DFT results

Calculations on SnGe₇C₄ (P3m1, trigonal) with PET-MAD-S 1.6 (machine-learned potential) (remark: without LO-TO splitting) yield a highest phonon wavenumber at q = 0 (without LO–TO splitting) of 706 cm^-1.
Calculations on ZrWSe₃Te (P3m1, trigonal) with rVV10 yield a formation energy from the elements of -0.62 eV/atom.
With DFT-r2SCAN, we obtain for In₂AsAlSb₄ (Pm, monoclinic) a DOS within ~0.2 eV of EF of 0.051 states/eV per atom.
In the lab, Ni3Sn (Fm-3m) shows a volume of 13.37 Å³/atom (diffraction). Calculations on Ni3Sn (I4/mmm) with DFT-PBEsol yield a V/N of 12.4 Å^3/atom.